Task: estimate the PBEsol+D3(BJ) result for Se (P3121) (+3% biaxial strain in the (0001) plane, other dimensions held).
Answer: softest optical mode frequency at q = 0 (negative if unstable) 130.8 cm^-1

Task: estimate the PBE+D4 result for trigonal MgZn2O3 (P-3m1) (pressure: 3 GPa).
Answer: softest optical mode frequency at q = 0 (negative if unstable) 119.2 cm^-1 and ⟨ε_∞⟩ 4.459

Q: What does DFT-PBE give for tetragonal HfTiO4 (hafnium titanate) (P-421m)?
A: The softest optical mode frequency at q = 0 (negative if unstable) is -43.86 cm^-1, the ⟨ε_∞⟩ is 6.086, the polarization-averaged long-wavelength refractive index is 2.467 and the optical anisotropy Δn (n_e − n_o) is 0.150.
When HfTiO4 (orthorhombic, Pbcn) is measured, the refractive index is 2.08 (film, at 550 nm, as deposited, XPS Hf:Ti 0.48:0.52).

Task: estimate the DFT (r2SCAN) result for cubic SiTi (Fm-3m) ((001) in-plane biaxial strain of -1.5%).
Answer: softest optical mode frequency at q = 0 (negative if unstable) 389.9 cm^-1

Task: estimate the PET-OMat-S (machine-learned potential) result for tetragonal Zr2GeSiS2 (P-4m2) (+1.6% (001) biaxial strain, out-of-plane dimension fixed).
Answer: softest optical mode frequency at q = 0 (negative if unstable) 122.0 cm^-1

Task: estimate the PET-OMAD-S (machine-learned potential) result for InGaAl2P4 (R3m) (-1% biaxial strain in the (0001) plane).
Answer: softest optical mode frequency at q = 0 (negative if unstable) 48.20 cm^-1

Task: estimate the DFT-PBEsol result for hexagonal lanthanum oxysulfide ((10-10) in-plane biaxial strain of +2.4%).
Answer: softest optical mode frequency at q = 0 (negative if unstable) 98.18 cm^-1, ⟨ε_∞⟩ 5.357 and polarization-averaged long-wavelength refractive index 2.315
Experimentally, unstrained La2O2S (P-3m1) has an electronic permittivity of 4.67. Experimentally, unstrained La2O2S (hexagonal, P-3m1) has a refractive index of 2.2 (single crystal).

Q: What does DFT-PBE give for cubic Mg2Pb (magnesium plumbide) (Fm-3m) (+1% [110] uniaxial strain)?
A: The softest optical mode frequency at q = 0 (negative if unstable) is 160.7 cm^-1.

Task: estimate the DFT (LDA) result for cubic MgLi2 (Fd-3m) ((001) in-plane biaxial strain of +1%).
Answer: softest optical mode frequency at q = 0 (negative if unstable) 76.60 cm^-1

Q: What does DFT-PBEsol give for pyrite iridium dioxide ((111) in-plane biaxial strain of -1%)?
A: The softest optical mode frequency at q = 0 (negative if unstable) is 190.1 cm^-1.

Q: What does MACE-MPA-0 (machine-learned potential) give for cubic Pt4Mn3Al (Im-3m) (remark: not the ground state)?
A: The softest optical mode frequency at q = 0 (negative if unstable) is 34.65 cm^-1.

Task: estimate the DFT-PBE result for tetragonal Ga2AlAs3 (I-4m2).
Answer: softest optical mode frequency at q = 0 (negative if unstable) 71.97 cm^-1

Q: What does PET-MAD-S 1.6 (machine-learned potential) give for rhombohedral Hg2AsI (R-3m)?
A: The softest optical mode frequency at q = 0 (negative if unstable) is -37.46 cm^-1.

Task: estimate the PBE+D3(BJ) result for tetragonal Cd2PbSe3 (I-4m2).
Answer: softest optical mode frequency at q = 0 (negative if unstable) 15.42 cm^-1

Task: estimate the PBE+D3(BJ) result for Zn2SeTe (R3m).
Answer: softest optical mode frequency at q = 0 (negative if unstable) 43.33 cm^-1

Q: What does PET-OMat-S (machine-learned potential) give for rhombohedral WSi4C5 (R3m)?
A: The softest optical mode frequency at q = 0 (negative if unstable) is 78.68 cm^-1.

Task: estimate the DFT-PBEsol result for rhombohedral Y2O3 (yttria) (R-3c).
Answer: softest optical mode frequency at q = 0 (negative if unstable) 151.8 cm^-1, ⟨ε_∞⟩ 4.221, polarization-averaged long-wavelength refractive index 2.054 and optical anisotropy Δn (n_e − n_o) -0.058
In experiments on Y2O3 (Ia-3), the electronic permittivity is 3.72 (square of refractive index) and the refractive index is 1.9 (infrared material).

Task: estimate the rVV10 result for monoclinic WMoO6 (Pm) (under uniaxial strain of +2.4% in the [010] direction, other dimensions fixed).
Answer: softest optical mode frequency at q = 0 (negative if unstable) 79.68 cm^-1

Q: What does GFN1-xTB (tight binding) give for SnGeSi6 (R3m) (at 1 GPa)?
A: The softest optical mode frequency at q = 0 (negative if unstable) is 55.09 cm^-1.

Q: What does WC give for wurtzite boron phosphide (P63mc) (pressure: 5 GPa)?
A: The softest optical mode frequency at q = 0 (negative if unstable) is 203.1 cm^-1.

Task: estimate the DFT (r2SCAN) result for orthorhombic Li2PdO2 (Immm).
Answer: softest optical mode frequency at q = 0 (negative if unstable) 235.5 cm^-1

Task: estimate the PET-OMat-S (machine-learned potential) result for rhombohedral Ti4AlCN4 (R3m).
Answer: softest optical mode frequency at q = 0 (negative if unstable) 108.4 cm^-1

Task: estimate the GFN1-xTB (tight binding) result for hexagonal graphite (carbon) (+1% (0001) biaxial strain, out-of-plane dimension fixed).
Answer: softest optical mode frequency at q = 0 (negative if unstable) 21.88 cm^-1

Q: What does rigid-ion Morse (force field) give for Ruddlesden-Popper strontium orthostannate (I4/mmm) ((100) in-plane biaxial strain of -1.2%)?
A: The softest optical mode frequency at q = 0 (negative if unstable) is 91.36 cm^-1.